Calculated properties

Q: What does DFT-HSE06 give for AsNa2S3 [P21/c]?
A: The theoretical minimum direct band gap is 2.97 eV, the theoretical band gap including spin-orbit coupling is 2.93 eV, the crystallographic density D_x is 2.29 g cm⁻³ and the energy relative to competing phases is 46 meV/atom.

Task: estimate the DFT-HSE06 result for SrAg2GeSe4 [I222].
Answer: theoretical minimum direct band gap 0.85 eV and theoretical band gap including spin-orbit coupling 0.78 eV

Q: What does DFT-HSE06 give for HgC4N2H4Br2 [C2/m]?
A: The theoretical minimum direct band gap is 3.46 eV.

Q: What does DFT-HSE06 give for NaGe3SbTe5 [Cm]?
A: The theoretical minimum direct band gap is 1.04 eV and the theoretical band gap including spin-orbit coupling is 0.64 eV.

Task: estimate the DFT-HSE06 result for Mg5S4Se [I4/mmm].
Answer: theoretical minimum direct band gap 3.68 eV and theoretical band gap including spin-orbit coupling 3.45 eV

Q: What does DFT-HSE06 give for high-pressure orthorhombic iron tetraphosphide?
A: The theoretical minimum direct band gap is 2.19 eV.
As measured, FeP4 (monoclinic, P21/c) has a band gap of 0.32 eV (300 K, thermal gap, twice the resistivity activation energy, resistivity vs temperature).

Q: What does DFT-HSE06 give for cubic SrTiO3 [Pm-3m]?
A: The theoretical minimum direct band gap is 3.71 eV and the theoretical band gap including spin-orbit coupling is 3.32 eV.
In the lab, SrTiO3 (Pm-3m) shows a smallest direct gap of 3.85 eV (spectroscopic ellipsometry at room temperature) and a band gap of 3.2 eV (298 K).

Q: What does DFT-HSE06 give for Ca2MnN3 [Cmce]?
A: The theoretical minimum direct band gap is 1.78 eV.